DFT results

With AM05, we obtain for the (100) surface of Cd3SeTe2 (I-4m2) (9.0 Å film) an electron affinity of 3.71 eV. Calculations on an isolated sheet of 1T-TiTe2 (layer count 1) with PBE+D3(BJ) yield a mean distance to the nearest neighbour of 2.760 Å, a height between the outermost atoms of 3.530 Å and a lattice constant a of 3.675 Å. With PW91, we obtain for the (110) facet of cadmium zinc telluride (CdZnTe2) (No. 122) (4.5 Å thin film) an ionization potential of 5.40 eV. With PBE, we obtain for a slab model of the (111) surface of intermetallic ZrIr3 (t ≈ 9 Å, outermost Ir atoms replaced with Al) a work function of 3.96 eV. With PBEsol, we obtain for a slab model of the (001) surface of Sn (t ≈ 9 Å, outermost Sn atoms replaced with Bi) a density of states within about 0.2 eV of the Fermi level of 0.556 states/eV per atom. Calculations on Ta2Nb2P3N (C2) with PET-MAD-S 1.6 (machine-learned potential) yield a bulk modulus of 204 GPa. When Te (P3121) is measured, the work function is 4.73 eV (approximate, photoelectric threshold). With PBE, we obtain for the (10-11) facet of trigonal Te (No. 152) (14.8 Å thin film) a work function of 5.17 eV. Calculations on the (100) facet of intermetallic LaCuAl3 (No. 107) (4.3 Å thin film) with PBE yield a work function of 3.98 eV. When BaSi (Cmcm) is measured, the formation enthalpy is -100 kJ/mol (give or take 0.03, by Knudsen effusion). With MACE-MPA-0 (machine-learned potential), we obtain for barium silicide (BaSi) (No. 63) a formation energy of -0.43 eV per atom. With PBE, we obtain for Cs2Ca2Br5Cl (No. 139) (remark: doubtful: the cell and its end members may not have kept one structure) an energy of mixing from CsCaBr3 and CsCaCl3 in the Pm-3m structure of 1.410 meV/atom. With PBEsol, we obtain for the Sn(In) defect (site 2 of 3) in a sheet of aluminum indium selenide (AlIn3Se4) (substituted fraction x = 1/9) an electron affinity of 4.47 eV. With LDA, we obtain for copper aluminum indium selenide (Cu2AlInSe4) (No. 82) a volume of 22.2 Å³ per atom. Calculations on zirconium nitride (ZrN) (No. 194) with revPBE yield a density of states within about 0.2 eV of the Fermi level of 0.275 states/eV per atom. Calculations on the (110) facet of B19 MoIr (No. 51) (8.2 Å thin film) with PBE yield a density of states within about 0.2 eV of the Fermi level of 0.972 states/eV per atom. In the lab, bulk PtSi (B31, Pnma) shows a band gap of 0 eV (a metal, no gap). With revPBE, we obtain for the (100) surface of orthorhombic PtSi (Pnma) (8.4 Å film) a calculated band gap of 0.00 eV. Measurements on FeSb2 (Pnnm) find a volume of 20.32 Å³/atom (diffraction). With PBEsol, we obtain for iron antimonide (FeSb2) (No. 58) a volume of 19.3 Å³ per atom. With HSE06+D3(BJ), we obtain for the (100) facet of Sc2S2Se (No. 119) (7.6 Å thin film) a calculated smallest direct gap of 1.334 eV. Calculations on the (110) facet of lithium vanadium fluoride (LiVF4) (No. 88) (6.9 Å thin film) with PBEsol yield a surface energy of 0.39 J/m². Calculations on IrGa3 (P42/mnm) with LDA yield a density of states within about 0.4 eV of the Fermi level of 0.220 states/eV per atom. With PBE+D3(BJ), we obtain for nickel niobium sulfide (NiNb2S5) (No. 63) a lattice constant a of 3.351 Å, a lattice constant b of 11.88 Å, a lattice constant c of 15.03 Å, a density of 4.494 g/cm³, a mean distance to the nearest neighbour of 2.333 Å and a mean spacing of the layers of 5.939 Å. With PET-MAD-S 1.6 (machine-learned potential), we obtain for intermetallic MoRu3 (No. 194) a volume of 14.0 Å³ per atom. Calculations on the (10-10) facet of Zr2CN (No. 164) (5.6 Å thin film) with PET-MAD-S 1.6 (machine-learned potential) yield a surface energy of 2.51 J/m². With PBE, we obtain for the (001) facet of C49 TiSi2 (8.9 Å thin film) (remark: doubtful: it includes the strain energy of another functional's geometry) a surface energy of 1.57 J/m². With PBEsol, we obtain for the neutral H(i) defect in rock salt VC (32-atom simulation cell) a density of states within about 0.4 eV of the Fermi level of 0.495 states/eV per atom.